PBEsol predicts that Pb2MnWO6 (lead manganese tungstate) (C2/m) has a heat of formation of -1.7 eV atom⁻¹.

HSE06 gives Ga2Te3 (gallium sesquitelluride) (I4_1md) (cell parameters taken from Al2Te3) an effective mass of electrons of 0.34 m_e. In the lab, unstrained Ga2Te3 (α, cubic, F-43m) shows an electron mass of 0.39 m_e.

r²SCAN+D3(BJ) gives C5H10N2O7P2 (P-1) (under an applied pressure of 6 GPa) a volume of 8 Å³/atom. Measurements on C5H10N2O7P2 (P-1) at ambient pressure find a volume of 9.14 Å³/atom (298 K, diffraction).

PET-OMat-S (machine-learned potential) predicts that Ca3Fe2O4Cl2 (I4/mmm) has a volume of 16 Å³/atom.

HSE06+D3(BJ) gives C12H4N4S3 (Pna2_1) (under an applied pressure of 3 GPa) a calculated VBM–CBM gap of 1.7 eV.

CHGNet 0.3.0 (machine-learned potential) gives Tl3SeO4F (I4/mcm) ([001] axis strained uniaxially by +1.2%) a strain energy per atom of 0.139 meV per atom and a uniaxial stress (tension positive) of 0.189 GPa.

r2SCAN gives Sr2CoPd3Al4 (P-4m2) (remark: doubtful) a volume of 20 Å³/atom.

MACE-MPA-0 (machine-learned potential) gives theta-aluminum(III) oxide a volume of 10 Å³/atom. Experimentally, it has a volume of 9.37 Å³/atom (diffraction).

r2SCAN gives Mo8Cr (I4/mmm) (+2% biaxial strain in the (001) plane) (remark: doubtful) a strain energy per atom of 20.32 meV per atom.

SevenNet-0 (machine-learned potential) predicts that Ga6N4PAs (P3m1) (remark: doubtful: it relaxed to a cell whose proportions differ from the given one's by over 8%) has a bulk modulus B0 of 109 GPa.

PBEsol predicts that KInO2 (R-3m) has a ρ_calc of 5.343 g/cm^3, a mean nearest-neighbour (NN) spacing of 2.344 Å, a unit-cell parameter a of 3.315 Å, a c-axis lattice parameter of 18.21 Å and an average distance from the In site to its 6 nearest neighbors of 2.228 Å.

SevenNet-0 (machine-learned potential) gives Hf2ZrSiC4 (P3m1) (P3m1-type order, 20% pairs of dissimilar atoms) a volume of 14 Å³/atom.